* Na3RuO4 (space group P2/c): DFT (PBE) D_calc 4.01 g/cc, signed distance to the hull of all other phases (positive above) -72 meV per atom, E_coh 4.20 eV/atom
* PtAuF6 (space group Cmcm): DFT (r2SCAN) D_calc 7.20 g/cc, signed distance to the hull of all other phases (positive above) 27 meV per atom, E_coh 3.08 eV/atom
* BaNi2F6 (space group P4/mmm): r2SCAN+U D_calc 4.68 g/cc, signed distance to the hull of all other phases (positive above) 43 meV per atom
* BaSrTi2O6 (space group C2221): DFT (r2SCAN) average volume per atom 13.3 A^3/atom
* SbBrCl8 (space group C2): r2SCAN+D4 total magnetic moment per atom 0.00 μB/atom
* La2MnAlO6 (space group I4/m): DFT (PBE) total magnetic moment per atom 0.00 μB/atom
* SrMgSi (space group P4/nmm): DFT (r2SCAN) total magnetic moment per atom 0.00 μB/atom
* Li2SrCaH6 (space group R32): r2SCAN+rVV10 average volume per atom 10.2 A^3/atom
* BaAgF6 (space group P-1): r2SCAN+rVV10 D_calc 5.33 g/cc, signed distance to the hull of all other phases (positive above) -57 meV per atom, E_coh 3.64 eV/atom
* Cs2AgEuCl6 (space group Fm-3m): DFT (r2SCAN) ΔEf -2.03 eV/atom
* SnS (space group Ama2): r2SCAN+rVV10 relative Sn(s) contribution to the VB-edge states 41 %
* NaGaGeAs2 (space group P63mc): DFT (r2SCAN) total magnetic moment per atom 0.00 μB/atom
* Mg4O3(OH)2 (space group P-3m1): vdW-DF3-opt2 area-normalized exfoliation energy 33.9 meV/Å^2, single-layer E_vac − E_VBM (E_vac − EF for a metal) 3.83 eV, areal magnetization of an isolated monolayer 0 μB per nm², calculated difference between the minimum direct gap and the fundamental band gap of the freestanding monolayer 0.00 eV, calculated bandgap difference ΔEg (isolated layer minus bulk crystal) -1.97 eV
* Cu2HgBr4 (space group I-42m): r2SCAN+rVV10 D_calc 5.83 g/cc, signed distance to the hull of all other phases (positive above) 39 meV per atom, E_coh 2.54 eV/atom
* Hg5O3Br (space group P-1): r2SCAN+rVV10 total magnetic moment per atom 0.00 μB/atom
* Li2FeO3 (space group C2/m): r2SCAN+U maximum magnetic moment on an individual atom 3.24 μ_B, μ_0M_s 0.00 T, energy change from FM to the most stable non-FM ordering -59 meV per magnetic atom
* LiEuAs (space group Pnma): DFT (r2SCAN) total magnetic moment per atom 2.33 μB/atom
* Sr2YTaO6 (space group I4/m): hybrid DFT (HSE06) calculated direct band gap 5.51 eV [experiment: Sr2YTaO6 (P21/c): optical gap 4.7 eV (at room temperature, from the onset of optical absorption)]
* KFeSiO4 (space group F-43m): r2SCAN+U+rVV10 average volume per atom 18.1 A^3/atom
* Na2MnRuO4 (space group P2/m), double counting: following, kelvin: 600: PBEsol+DMFT at 600 K DMFT magnetic-ion character of the band-edge states (lesser of the two edge values, 0 if there is no gap or a broad band defines it) 0.0 %
* BiSc2Se3Br3 (space group P21/m): r2SCAN+D4 D_calc 4.92 g/cc, signed distance to the hull of all other phases (positive above) 52 meV per atom
* Li4NiFe3O8 (space group P2/m): DFT (r2SCAN) D_calc 4.52 g/cc, E_coh 4.77 eV/atom
* CaBe2Si2 (space group I4/mmm): DFT (PBE) average volume per atom 15.1 A^3/atom
* PbSiF6 (space group R3): DFT (PBE) ΔEf -2.86 eV/atom